First-principles data

NiGaGe(0001) in R-3m, no spin by r²SCAN => work function Φ 4.87 eV
Sr$_{2}$PI in R-3m by r²SCAN => formation energy per atom -1.68 eV/atom
ScAs in P6$_{3}$/mmc by r²SCAN => magnetic moment per atom 0.00 Bohr magnetons per atom
Ni3Ga2GeSi3 in Cm, (011) surface, no spin by r²SCAN => specific surface energy 1.25 J/m²
AgZn$_{2}$GaS$_{4}$ in I-42m by evGW0 => computed VBM–CBM gap 3.05 eV
C14 FeBe2 in P63/mmc by r²SCAN => maximum local magnetic moment 2.39 μB, volume magnetization μ$_{0M}$ 0.96 T, magnitude of the spin polarisation of the Fermi-level density of states 1 %, energy of the lowest non-ferromagnetic order relative to the ferromagnetic state 123 meV per magnetic atom [experiment: saturation moment per atom = 0.6467 μB (5 K, magnetization)]
NiAs-type MgSe(10-10) by r2SCAN+rVV10 => specific surface energy 0.84 J/m²
La$_{3}$Ga$_{14}$Pb$_{2}$(001) in I4/mmm by the study of adsorption in HSE06 (starting from r2SCAN's structures) => HSE06 adsorption energy of O 0.89 eV
CuSiAsTe in Pmn21, (010) surface, slab: large by r²SCAN => r²SCAN adsorption energy of H 0.51 eV
TiO$_{2}$ in P-1 by r²SCAN => formation energy per atom -3.24 eV/atom [experiment: TiO2 (phase not stated): formation enthalpy = -939.7 kJ/mol, or -3.246 eV/atom (298.15 K)]
CsAl$_{2}$SbTe$_{2}$(001) in P-4m2 by r2SCAN+rVV10 => IE (semilocal DFT) 1.80 eV, electron affinity (semilocal DFT) 0.39 eV
HfOs$_{2}$Al$_{2}$ in I4/mmm by r²SCAN => formation energy per atom -0.73 eV/atom
RbLiO$_{2}$ in C2/m by r2SCANh => magnetic moment per atom 0.00 Bohr magnetons per atom
Mo$_{2}$Te$_{3}$S in P-6m2 by r2SCAN+rVV10 => D$_{calc}$ 7.14 g/cm³, decomposition energy (negative if stable) 63 meV atom⁻¹, atomization energy per atom 4.18 eV/atom, DOS at the Fermi level 0.14 per eV per atom
Na2LiNbO4 in P2/c, (021) surface by r²SCAN => specific surface energy 0.67 J/m²
CdGa2GeN4 in I-42m by r²SCAN => magnetic moment per atom 0.00 Bohr magnetons per atom
MgTaN$_{2}$ in I4$_{1}$/amd by r²SCAN => D$_{calc}$ 9.53 g/cm³, decomposition energy (negative if stable) 72 meV atom⁻¹, atomization energy per atom 6.10 eV/atom, DOS at the Fermi level 0.20 per eV per atom
KNa(HNO$_{3}$)$_{4}$(NO$_{3}$)$_{2}$ in P1 by r2SCAN+rVV10 => volume per atom 11.4 Å3/atom
MoO3 in R3c by r2SCAN+U => formation energy per atom -1.90 eV/atom [experiment: MoO3 (orthorhombic, Pnma): formation enthalpy = -745 kJ/mol, or -1.93 eV/atom (298 K)]
Ta$_{3}$SiTe$_{6}$ in Pnma by r2SCAN+rVV10 => D$_{calc}$ 8.52 g/cm³, decomposition energy (negative if stable) -1 meV atom⁻¹, atomization energy per atom 4.93 eV/atom, DOS at the Fermi level 0.37 per eV per atom
Cu$_{2}$BeSiSe$_{4}$ in I-4 by a search for surface states (r2SCAN) (remark: a learned potential puts a cut that couldn't be used 0.06 J/m² lower) => computed energy range of the band gap covered by surface states 1.52 eV, computed extent of occupied surface states into the band gap 0.19 eV, computed extent of unoccupied surface states into the band gap 1.33 eV
ScCo$_{3}$B$_{2}$(10-10) in P6/mmm, no spin by GGA-PBEsol => specific surface energy 2.66 J/m²
Nb$_{5}$Se$_{4}$(110) in I4/m by RPBE => ΔE_H (RPBE) 0.26 eV, OH adsorption energy (RPBE) -0.55 eV, energy of adsorption of H minus that of OH using the Hammer–Hansen–Nørskov revised PBE (RPBE) functional 0.81 eV
La2MgIrO6 in P21/c by r²SCAN => computed VBM–CBM gap 0.29 eV